Ca5YNi3O12 (C2) by DFT-r2SCAN => computed band gap 0.53 eV
MnMoO4 (Cc) by r2SCAN+U => volume 12.0 Å³/atom; vs experiment: MnMoO4 (C2/m): volume 14.23 Å³/atom (diffraction)
Sc2Re (#164) by DFT-r2SCAN => density 7.26 g/cm³, energy above competing phases 46 meV/atom, cohesive energy 5.34 eV/atom, states at Fermi level 0.84 per eV per atom
Rb3Cu4F12 (#229) by DFT-PBEsol => volume 13.3 Å³/atom
Mg3In4Te9 (C2) by r2SCAN+rVV10 => net magnetic moment 0.00 μB/atom
(01-12)-oriented Ti3MoMn6Al2 surface (#156) by DFT-r2SCAN => surface energy 2.25 J/m2
KNaTiF6 (#33) by DFT-r2SCAN => computed band gap 5.57 eV
NiCr2ZrO6 (#146) by r2SCAN+U => volume 10.6 Å³/atom
Cu7MgRh6O14 (#148) by DFT-r2SCAN => net magnetic moment 0.00 μB/atom
Mo4Tc6O27 (#164) by r2SCAN+U => net magnetic moment 0.07 μB/atom
Al4SiC4 (P63mc) by DFT-HSE06 => computed band gap 1.05 eV; vs experiment: band gap 2.5 eV (hexagonal wurtzite-type Al4SiC4, phase modulated spectroscopic ellipsometry)
SrCuScSe3 (#63) by r2SCAN+rVV10 => shear modulus 31 GPa, Young's modulus 80 GPa